Simulation summary

| crystal | space group | system | method | remark | result | experiment |
|---|---|---|---|---|---|---|
| CaSnC2O6 | R-3 | - | MGGAC | - | m_h* (harmonic average over directions) 3.174 m_0 | - |
| Au4W | I4/m | -2% uniaxial strain parallel to [100] | r2SCAN | doubtful: the average over energy may be far from the value at the Fermi level itself, and can even change the other way | D(E) averaged from about 0.2 eV below to about 0.2 eV above E_F 0.872 states/eV per atom | - |
| V2MoTe6 | P-1 | - | r2SCAN+rVV10 | doubtful | V/N 26.2 Å3/atom | - |
| Ni2Pd2Zr3P4 | Pm | - | MACE-MPA-0 (machine-learned potential) | - | V/N 15.9 Å3/atom | - |
| CrMg2AuN | P4/mmm | - | PBEsol | not the ground state | S-wave velocity of the polycrystalline material 2.901 km/s; Debye temperature Θ_D from the average sound velocity 396.9 K | - |
| Pd6Au5Cd | P2/m | - | PBEsol | doubtful: the average over energy may be far from the value at the Fermi level itself, and can even change the other way | D(E) averaged from about 0.4 eV below to about 0.4 eV above E_F 0.727 states/eV per atom | - |
| ordered In0.25Al0.75P0.75As0.25 | P3m1 | - | HSE06 | - | computed direct gap E_g,dir 2.430 eV; modulus of rigidity (Hill average) 44.02 GPa; aggregate Young's modulus Y (VRH) 111.8 GPa; second-order elastic constant C11 144.5 GPa; second-order elastic constant C12 55.02 GPa; second-order elastic constant C13 40.57 GPa | - |
| Ba2SiO4 | P21/m | -3.6% biaxial strain in the (100) plane | r2SCAN | - | computed bandgap 5.23 eV | - |
| Mg3Pd4Cd2 | P-3m1 | - | HSE06 | - | D(E) averaged from about 0.2 eV below to about 0.2 eV above E_F 0.287 states/eV per atom | - |
| MgZnSi | P63/mmc | - | LDA | - | D(E) averaged from about 0.2 eV below to about 0.2 eV above E_F 0.229 states/eV per atom | - |
| SnNbMo2S8 | Amm2 | -0.8% uniaxial strain parallel to [001] | r2SCAN | - | computed bandgap 0.00 eV | - |
| sulfur | Cmcm | pressurized to 1.5 GPa | HSE06+D3 | - | computed direct gap E_g,dir 1.787 eV | - |
| Au2Cu3NiGa2 | Amm2 | - | HSE12+SOC | - | D(E) averaged from about 0.2 eV below to about 0.2 eV above E_F 0.236 states/eV per atom | - |
| SrHgGeSe4 | Ama2 | at 1 GPa | r2SCAN | - | largest Sr–ligand distance in the first coordination shell 3.296 Å; volume change -2.840 % | - |
| C16H11IO | P1 | - | rVV10 | - | computed direct gap E_g,dir 1.962 eV | - |
| LiO2Br | P42/ncm | -2.4% biaxial strain parallel to (001) | r2SCAN+D3(BJ) | - | energy relative to the unstrained structure 2.577 meV per atom; average in-plane stress (tensile positive) -1.087 GPa | - |
| lanthanum disilicate | C2/m | - | SevenNet-l3i5+D3(BJ) (machine-learned potential) | - | V/N 14.7 Å3/atom | La2Si2O7 (P-1): volume 13.17 Å³/atom (diffraction) |
| MnTeS2 | R-3m | - | LDA | - | D(E) averaged from about 0.2 eV below to about 0.2 eV above E_F 0.657 states/eV per atom; average Fermi velocity 3.889 10⁵ m/s; spin polarization around the Fermi energy -52.06 %; max. atomic spin moment m_s 1.859 Bohr magnetons; magnetocrystalline anisotropy energy density (positive for an easy axis) -1.486 MJ/m³; M_orb for the most magnetic atomic species 0.020 Bohr magnetons | - |
| PbGe2SSe2 | P3m1 | - | mBEEF | doubtful: it includes the strain energy of another functional's geometry | heat of formation -0.20 eV atom⁻¹ | - |
| Sn2PdLa | Cmcm | - | PBEsol | - | V/N 24.6 Å3/atom | - |
| Mg5HgS4Se2 | P3m1 | -1.5% biaxial strain in the (11-20) plane | PBEsol | - | m_h* (harmonic average over directions) 0.450 m_0; median energy of optical transitions 5.991 eV; energy relative to the unstrained structure 2.260 meV per atom; average in-plane stress (tensile positive) -0.947 GPa | - |
| Ga2Fe3Ti | P4/mmm | - | r2SCAN | doubtful: it relaxed to a cell whose proportions differ from the given one's by over 8% | computed bandgap 0.00 eV | - |
| ordered Cs0.5Rb0.5HCl2 | I422 | pressurized to 1 GPa | PBEsol | - | average electron effective mass 0.42 m_0 | - |
| C6H2B2Cl2O4 | P-1 | pressurized to 4 GPa | HSE06+D3 | - | computed direct gap E_g,dir 4.410 eV | - |
| CsRbSn2O3 | R-3m | +2.4% shear strain between [1-100] and [0001] | PBEsol | - | m_h* (harmonic average over directions) 0.206 m_0; energy relative to the unstrained structure 0.593 meV per atom; shear stress τ 0.327 GPa | - |
| Li4Au4Ge | I4/mmm | - | LDA | - | heat of formation -0.39 eV atom⁻¹ | - |
| C10H2Cl2O2S2 | P21/c | pressurized to 4 GPa | r2SCAN+D3(BJ) | - | lattice parameter along the a axis 3.486 Å; lattice constant b 18.95 Å; c-axis length 12.86 Å; theoretical density 2.272 g/cm³; mean nearest-neighbour distance 1.348 Å; shortest H–X distance (X in the first shell) 1.073 Å | C10H2Cl2O2S2 (P21/c): a = 3.851, b = 19.822, c = 13.742 Å (single crystal, 100 K, single-crystal X-ray diffraction, on the paper's own axes) |
| φ-AgIn2 | I4/mcm | +0.75% uniaxial strain along [001] | r2SCAN | doubtful: the k-mesh, or the interpolation on it, may be too coarse | energy relative to the unstrained structure 0.199 meV per atom; σ_uniaxial (tensile > 0) 0.514 GPa | - |
| NaVS2 | R3m | -1% uniaxial strain along [11-20] | PBEsol | not the ground state | c-axis length 19.86 Å; theoretical density 3.247 g/cm³; mean nearest-neighbour distance 2.519 Å; shortest S–X distance (X in the first shell) 2.420 Å; largest S–ligand distance in the first coordination shell 2.432 Å; average Poisson strain 0.557 % | unstrained NaVS2 (R3m): a = 3.346, c = 21.02 Å (diffraction) |
| Cu3Au-type Ir3Ti | - | pressurized to 2 GPa | MS-B86bl | - | V/N 14.0 Å3/atom | Ir3Ti (Pm-3m) at ambient pressure: volume 14.21 Å³/atom (diffraction) |
| AgSb2Br12 | P-1 | - | rVV10 | - | V/N 30.7 Å3/atom | - |
| AuAgPt3 | P1 | - | PET-MAD-S 1.6 (machine-learned potential) | - | modulus of rigidity (Hill average) 46.47 GPa; aggregate Young's modulus Y (VRH) 128.4 GPa; highest zone-center phonon frequency of the computed cell 181.6 cm⁻¹; energy relative to the Cm ordering -0.181 meV per atom; Hill-averaged Poisson ratio 0.382; polycrystalline P-wave velocity 3.635 km/s | - |